DFT results

We ran DFT-PBEsol on NiSe₂ (Pa3̄) and found that its calculated E_gap is 0.00 eV.
We ran DFT (LDA) on cubic perovskite SrSnO₃ (at 4 GPa) and found that its calculated E_gap is 1.54 eV. In experiments on SrSnO3 (orthorhombic perovskite, Pnma) at ambient pressure, the band gap is 4.27 eV (indirect).
When BaCaCr2O6 (P4/mmm) (spins alternating (001) planes) is calculated with DFT-PBE, the calculated E_gap is 0.00 eV.
We ran GW (G0W0 from LDA) on zinc-blende AlAs (F-43m) (-1.5% biaxial strain in the (001) plane) and found that its calculated E_gap is 1.80 eV. In the lab, unstrained AlAs (F-43m) shows a band gap of 2.23 eV (4 K).
We ran GW (G0W0 from PBE) on alpha-CsCl (Pm-3m) (-0.75% biaxial strain in the (110) plane) and found that its calculated E_gap is 7.50 eV. Experimentally, unstrained CsCl (Pm-3m) has a band gap of 8.3 eV.
When Ba₂LaTaO₆ (R3̄) (at 4 GPa) is calculated with DFT-PBE, the calculated E_gap is 3.75 eV.
We ran GW (G0W0 from PBEsol) on wurtzite BeS (P6₃mc) and found that its calculated E_gap is 5.09 eV. Measurements on BeS (F-43m) find a band gap of 5.5 eV.
When 3C-GeC is calculated with HSE06@PBE, the calculated E_gap is 2.40 eV.
When HfNbCN (R3m) (-1.5% uniaxial strain along [1-100]) is calculated with DFT-PBE, the calculated E_gap is 0.00 eV.
When Ba₂LaNbO₆ (C2/m) is calculated with AM05, the calculated E_gap is 3.06 eV.
When TiCrP (P6̄2m) (at 20 GPa) is calculated with DFT-r2SCAN, the calculated E_gap is 0.00 eV.
We ran DFT-r2SCAN on Na2ZnBr4 (Pnma) and found that its calculated E_gap is 4.50 eV.
When GeBi2Sb2Te7 (P-3m1) is calculated with HSE06@PBE (remark: doubtful: the step to a band edge, which was taken from another method's bands, may not hold here), the calculated E_gap is 0.43 eV.
When stannite-type Cu₂CdSnSe₄ (uniaxial strain ∥ [110]: +2%) is calculated with DFT-PBEsol, the calculated E_gap is 0.00 eV. As measured, unstrained Cu2CdSnSe4 (stannite, I-42m) has a band gap of 0.9 eV (298 K).
We ran DFT-PBEsol on WVO₄ (Cmmm) (under biaxial strain of +2% in the (001) plane) and found that its calculated E_gap is 0.00 eV.
We ran WC on WMo₂GeSi₅ (Cm) (under uniaxial strain of -3.6% in the [010] direction, other dimensions fixed) and found that its calculated E_gap is 0.00 eV.